| crystal | symmetry | system | functional | remark | result | lab value |
|---|---|---|---|---|---|---|
| MgGeO3 | Cm | +0.5% uniaxial strain along [100] | r²SCAN | doubtful | direction-averaged hole mass mh (harmonic mean) 4.066 m₀ | - |
| monoclinic Al3B5As8 | Cm | - | PET-MAD-S 1.6 (machine-learned potential) | - | minimum optical phonon frequency ω_min at the Γ point (imaginary modes negative) 72.71 1/cm | - |
| trigonal AlYO3 | P3m1 | - | SevenNet-0 (machine-learned potential) | - | mean atomic volume 12.8 Å3/atom | AlYO3 (P63/mmc): volume = 12.34 Å³/atom (diffraction) |
| orthorhombic Na4AgCl5 | Immm | -1% uniaxial strain along [010] | PBE | doubtful | direction-averaged hole mass mh (harmonic mean) 1.583 m₀ | - |
| monoclinic LuNbO4 | P2/c | +1.5% biaxial strain in the (001) plane, other dimensions held | r²SCAN | - | avg. NN distance rNN 1.971 Å; shortest O–neighbor distance in the first coordination shell 1.866 Å; first-shell O bond distance (max.) 1.973 Å | - |
| orthorhombic WRe | Cmmm | -1% biaxial strain in the (100) plane | PBEsol | - | mean density of states in a window of roughly ±0.2 eV centred on EF 0.816 states/eV per atom; average Fermi velocity 7.122 10⁵ m/s; ΔE vs. the undeformed cell 4.541 meV/atom; average in-plane stress (σxx + σyy)/2 (tensile > 0) -4.881 GPa | - |
| trigonal SnPb3C4 | P3m1 | - | MACE-MPA-0 (machine-learned potential) | without LO-TO splitting | maximum zone-center phonon frequency (no LO-TO splitting) 455 1/cm | - |
| tetragonal NiCuAl4 | P4/mmm | - | PBE | - | mean density of states in a window of roughly ±0.2 eV centred on EF 0.344 states/eV per atom | - |
| AgGaSSe | - | freestanding sheet, on the lattice of InGaSSe | PBEsol | doubtful | vacuum work function 4.93 eV | - |
| TiCu | Amm2 | -3% uniaxial strain along [100] | r²SCAN | - | first-shell Cu bond distance (max.) 2.885 Å; strain averaged over the two transverse directions 1.067 % | - |
| beta-HgS | F-43m | - | r²SCAN | - | bulk modulus B0 58 GPa | HgS (phase not stated): bulk modulus = 68.6 GPa |
| NbSeTe | - | freestanding sheet, -2% biaxial strain in its plane | PBEsol | - | avg. NN distance rNN 2.629 Å; out-of-plane distance between the outermost atoms 3.944 Å; shortest Nb–neighbor distance in the first coordination shell 2.556 Å; first-shell Nb bond distance (max.) 2.804 Å | - |
| monoclinic ordered NiSi0.25Ge0.75 | Pm | at 6 GPa | PBE | - | mean atomic volume 13.0 Å3/atom | - |
| orthorhombic CoAgO4 | Amm2 | - | LDA | doubtful: it includes the strain energy of another functional's geometry | E_form -0.40 eV/atom | - |
| hexagonal NbP | P-6m2 | - | PBEsol | - | mean density of states in a window of roughly ±0.2 eV centred on EF 0.268 states/eV per atom | - |
| tetragonal Co3Ni4Cu | P4mm | +1% uniaxial strain along [100] | PBE | - | total magnetic moment per atom 0.92 μB per atom | - |
| tetragonal Cs2NaAuCl6 | I4/mmm | -1.2% biaxial strain in the (110) plane | MACE-MPA-0+D3(BJ) (machine-learned potential) | - | mean atomic volume 29.8 Å3/atom | - |
| hexagonal Ca3Mn3SiGe2 | P63/mmc | - | PBE | - | E_form -0.16 eV/atom | - |
| trigonal ordered In0.25Ga0.75Se0.75S0.25 | P3m1 | at 4 GPa | HSE06@PBE | - | theoretical band-gap energy 1.34 eV | - |
| rhombohedral FeCoNi6 | R-3m | - | MEAM (force field) | - | mean atomic volume 11.1 Å3/atom | - |
| tetragonal W7Nb | P-4m2 | -0.8% uniaxial strain along [100] | PET-OMat-S (machine-learned potential) | - | ΔE vs. the undeformed cell 1.451 meV/atom; uniaxial stress (+ tensile, − compressive) -3.610 GPa | - |
| fluorite-type SnO2 | Fm-3m | - | MACE-MPA-0 (machine-learned potential) | - | ΔE relative to P6222 -171.5 meV/atom | - |
| monoclinic Sn2PbSi5 | Pm | - | PBEsol | - | mean density of states in a window of roughly ±0.2 eV centred on EF 0.032 states/eV per atom | - |
| Cs4V5O12 | P-3m1 | - | PBE+U | - | lattice constant a 5.903 Å; unit-cell parameter c 10.24 Å | - |